Simulation summary

r2SCAN+rVV10 gives Li2PbZnO4 (I-42m) a theoretical density of 6.08 g/cm^3 and a cohesive energy of 4.03 eV per atom. DFT (r2SCAN) gives a (10$\bar{1}$0) slab of hexagonal Y$_{5}$AgSn$_{3}$ (P6$_{3}$/mcm) a vacuum work function of 3.93 eV. r2SCAN+rVV10 predicts that rhombohedral RbScS$_{2}$ (R$\bar{3}$m) has a mean atomic volume of 24.0 Å³/atom. When it is measured, the volume is 23.98 Å³/atom (293 K, diffraction). DFT (r2SCAN) gives calcite-type CdCO$_{3}$ a mean atomic volume of 11.5 Å³/atom. In the lab, it shows a volume of 11.39 Å³/atom (diffraction). DFT (PBE) gives a (10$\bar{1}$0) slab of hexagonal Cs$_{2}$Pt (P6$_{3}$/mmc) (remark: perhaps lowered by a distortion) a γ$_{surf}$ of 0.12 J/m2. PET-MAD predicts that a (110) slab of tetragonal ZrAgAu (I4mm) has a transition-state energy for H$_{2}$ dissociation (MLIP energies and geometries) of 0.03 eV, a MLIP molecular adsorption energy of H$_{2}$ (MLIP-relaxed structures) of -0.40 eV and a MLIP energy of adjacent coadsorbed H$_{2}$ fragments (MLIP-relaxed structures) of -0.46 eV. DFT (PBE) predicts that tetragonal SrCo$_{2}$Ge$_{2}$ (I4/mmm) has a mean atomic volume of 17.8 Å³/atom. r2SCAN+rVV10 predicts that the (01-12) surface of alpha-AlF3 (R-3c) (another cut) (remark: may be polar) has a γ$_{surf}$ of 2.88 J/m2. r2SCAN+rVV10 predicts that monoclinic Li$_{2}$PdCl$_{6}$ (C2) has a theoretical density of 2.91 g/cm^3 and a cohesive energy of 3.00 eV per atom. DFT (r2SCAN) predicts that tetragonal Th$_{2}$Ir$_{2}$Pb (P4/mbm) has a net magnetization of 0.00 μB/atom. r2SCAN+rVV10 gives tetragonal Te$_{2}$I (P4/nmm) an energy cost of exfoliation per unit area (ΔE$_{exf}$) of 17.0 meV/Å^2. r2SCAN+rVV10 predicts that orthorhombic Au$_{3}$I$_{2}$Cl (Cmme) has a mean atomic volume of 29.6 Å³/atom. DFT (r2SCAN) gives PbSnO3 (Imma) a mean atomic volume of 13.5 Å³/atom. Experimentally, PbSnO3 (Fd-3m) has a volume of 15.39 Å³/atom (diffraction). DFT (PBE) gives orthorhombic Ac$_{2}$Ir$_{5}$B$_{4}$ (Fmmm) a net magnetization of 0.00 μB/atom. r2SCAN+rVV10 predicts that rhombohedral La$_{3}$Pd$_{4}$ (R$\bar{3}$) has a formation enthalpy of -0.84 eV per atom. DFT (PBE) gives Cl–Si(O)–Si–Cl dimers a strain plus steric repulsion energy of 1.06 eV per dimer and an electron removal energy of 5.71 eV.